First-principles data

With DFT (r2SCAN), we obtain for Ba₂MgGa₄Ge₃ in P-4m2 a ΔHf of -0.39 eV atom⁻¹.
Calculations on AuSb₂Te in R-3m with r²SCAN+rVV10 yield an interband contribution to ε2 at 0.5 eV of 116, an interband contribution to ε2 at 0.75 eV of 69, an interband contribution to ε2 at 1 eV of 52, an interband contribution to ε2 at 1.25 eV of 40, an interband contribution to ε2 at 1.5 eV of 25 and an interband contribution to ε2 at 2 eV of 11.
Calculations on CrPd6In in P4/mmm with DFT (r2SCAN) yield a bulk elastic modulus of 163 GPa.
Calculations on Rb₄Tl₃AgBr₈ in R-3m with r²SCAN+rVV10 yield a centre of gravity of the occupied Ag 4d states with respect to the top of the valence band of -1.57 eV, a number of electrons in occupied 4p states per Br atom of 5.6 and a centre of gravity of the occupied Br 4p states with respect to the top of the valence band of -1.39 eV.
Calculations on KScGeTe₃ in P2₁/m with r²SCAN+rVV10 yield a size of the Sc NMR quadrupolar coupling CQ of 3.97 MHz, a highest NQR transition frequency for Sc of 0.820 MHz, an electric field gradient Vzz at Ge of -5.54 ×10²¹ V/m², an asymmetry parameter of the electric field gradient at Ge of 0.48, a size of the Ge NMR quadrupolar coupling CQ of 26.3 MHz and a highest NQR transition frequency for Ge of 4.29 MHz.
With r²SCAN+rVV10, we obtain for Rb₃GdBr₆ in C2 a NV (300 K) of 7.9e+20 cm⁻³, a VB1–VB2 splitting in the spin channel of the VBM of 0.00 eV and an energy offset to the valence-band maximum of the other spin channel of 0.00 eV.
Calculations on CaScAs in I4/mmm with DFT (r2SCAN) yield a spontaneous magnetization of 0.12 T and a DOS spin polarization at EF of 48 %.
With DFT (r2SCAN), we obtain for BaMg₂InGe in I4mm an average Bader volume of Ba of 29.1 Å^3, an average Bader volume of Mg of 9.0 Å^3, an average Bader volume of In of 45.8 Å^3 and an average Bader volume of Ge of 42.8 Å^3.
With DFT (r2SCAN), we obtain for Ni₈Rh₂Zn in C2/m a modulus of rigidity of 95.8 GPa, a Young modulus of 250 GPa, a lateral contraction ratio ν of 0.30, a calculated density of 9.79 g/cm³, a bulk modulus of elasticity of 211 GPa and an AU of 0.89.
Calculations on TlSmS₂ in R-3m with r²SCAN+rVV10 yield a number of electrons in occupied 6s states per Tl atom of 1.9, a centre of gravity of the occupied Tl 6s states with respect to the top of the valence band of -4.52 eV, a number of electrons in occupied 6p states per Tl atom of 0.9, a number of electrons in occupied 5d states per Sm atom of 1.8, a number of electrons in occupied 3p states per S atom of 4.7 and a centre of gravity of the occupied S 3p states with respect to the top of the valence band of -2.49 eV.
Calculations on KBiSe₂ in R-3m with hybrid DFT (HSE06) yield a computed band-gap energy of 1.75 eV. Experiment gives KBiSe2 (R-3m) a band gap of 1.09 eV (powder, diffuse reflectance).
With DFT (r2SCAN), we obtain for AgZnAl in P3m1 an unscreened plasma frequency of 7.84 eV, a vF,rms of 11.3 ×10⁵ m/s, an interconnect figure of merit ρλ of 9.53 ×10⁻¹⁶ Ω m², a minimum plasma energy ħω_p of 7.33 eV, an ωp,max of 8.08 eV and an electrical resistivity times electron mean free path (ρ·λ) for transport along the best axis of 8.77 ×10⁻¹⁶ Ω m².
With DFT (r2SCAN), we obtain for Ru₂FeGa in Fm-3m a volume-normalised absorption cross-section of a small spherical particle in water over 400–700 nm of 9.6 μm²/μm³ and a volume-normalised absorption cross-section of a small spherical particle in water over 700–1350 nm of 3.4 μm²/μm³.
With DFT (r2SCAN), we obtain for Sc₃Rh₂Ag in P4/mmm a bulk elastic modulus of 119 GPa.
With r²SCAN+U, we obtain for MgFeScO₄ in Imma an electric field gradient Vzz at Mg of 0.25 ×10²¹ V/m², an asymmetry parameter of the electric field gradient at Mg of 0.60, a size of the Mg NMR quadrupolar coupling CQ of 1.20 MHz, a highest NQR transition frequency for Mg of 0.338 MHz, an electric field gradient Vzz at Fe of -2.00 ×10²¹ V/m² and an asymmetry parameter of the electric field gradient at Fe of 0.70.
With r²SCAN+rVV10, we obtain for Cs3CeEr3Se8 in R-3m an energy separation between the two highest valence bands of 0.00 eV.
Calculations on Sr₂YPd₄Sb₃ in P-4m2 with DFT (r2SCAN) yield an average Bader volume of Sr of 19.8 Å^3, an average Bader volume of Y of 17.1 Å^3, an average Bader volume of Pd of 24.5 Å^3 and an average Bader volume of Sb of 28.2 Å^3.
With r²SCAN+rVV10, we obtain for PbH₃SBr₃ in Cm a number of electrons in occupied 4p states per Br atom of 5.5 and a centre of gravity of the occupied Br 4p states with respect to the top of the valence band of -1.59 eV.
Calculations on ordered Cd₀.₅Zn₀.₅S in Pmc2₁ with GW (G0W0@r²SCAN) yield a computed band-gap energy of 2.88 eV.
Calculations on Cs2CaAg2(SCN)6·2H2O in P21/c with hybrid DFT (HSE06) yield a computed minimum vertical gap between the valence and conduction bands of 4.50 eV and a computed band gap with SOC of 4.44 eV.
With r²SCAN+rVV10, we obtain for Rb₃Dy₂BiTe₆ in C2/m a me* at 8° from the ab-plane normal of 0.66 m_e, an electron m* at 8° relative to the a axis of 1.1 m_e and an electron effective mass along [010] of 1.2 m_e.
Calculations on Zr₂Se₃ in P-31c with DFT (r2SCAN) yield a ρλ along the worst axis of 141 ×10⁻¹⁶ Ω m².
Calculations on PaOSeCl in R3m with hybrid DFT (HSE06) yield a computed minimum vertical gap between the valence and conduction bands of 2.41 eV, a computed band gap with SOC of 1.80 eV and a computed Eg^dir (with SOC) of 2.14 eV.
With DFT (r2SCAN), we obtain for La₂AuAl₂ in C2/m a DOS at the Fermi level (SOC included) of 0.78 per eV per atom.
With DFT (r2SCAN), we obtain for LiMg₃Rh₂ in P-3m1 a L* (CIELAB colour) of 82, a CIELAB red-green coordinate a* of 0.00, a CIE b* of 9 and a C*ab of 9.
With DFT (r2SCAN), we obtain for YScCuAg in P4mm an unscreened plasma energy of the conduction electrons of 4.31 eV, a lowest bare plasma energy over all polarisations of 3.43 eV, an energy of the lowest-lying plasmon of 11.78 eV, a −ε′/ε″ (633 nm) of 0.37, a total solar absorptance of an opaque surface of 39 % and a visible transmittance T_vis at a film thickness of 10 nm of 45 %.
Calculations on KTl₂F₈ in C2/m with DFT (r2SCAN) yield a formation energy relative to the convex hull of 19 meV per atom, a cohesive energy per atom of 3.14 eV atom⁻¹, a calculated density of 6.47 g/cm³ and an E_form (SOC) of -2.023 eV atom⁻¹.
Calculations on CsK2Mn3(P2O7)2Cl in P2/c with r²SCAN+U shifted to the HSE06 gap yield a n(589 nm) nearly ⊥ bc of 1.62, a principal refractive index at 589 nm (axis inclined 10° to c) of 1.63 and a refractive index at 589 nm for light polarized along b of 1.65.
Calculations on CaPdBi in F-43m with r²SCAN+rVV10 yield a volume-normalised absorption cross-section of a small spherical particle in water over 400–700 nm of 10 μm²/μm³ and a volume-normalised absorption cross-section of a small spherical particle in water over 700–1350 nm of 21 μm²/μm³.
Calculations on Sr(OH)Br in C2/m with DFT (r2SCAN) yield a band gap pressure coefficient of 105 meV/GPa, a computed band gap volume deformation potential of -2.91 eV, a computed direct-gap volume deformation potential aV of -3.02 eV and a bulk modulus of elasticity of 27.8 GPa.
Calculations on Sc2Ru5SiB2 in P4/mbm with DFT (r2SCAN) yield a reflectance trough wavelength of 520 nm and a reflectance at the local minimum of the reflection spectrum of 38 %.
With r²SCAN shifted to the HSE06 gap, we obtain for xenotime TbPO₄ a long-wavelength index of refraction of 1.74, a high-frequency dielectric constant ε∞ of 3.01, a refractive index n (λ = 589 nm) of 1.75, a birefringence Δn at long wavelengths of 0.074, a Δn at 589 nm of 0.076 and an Abbe no. of 72. Experiment gives it a refractive index of 1.677 (at 589 nm, in the basal plane).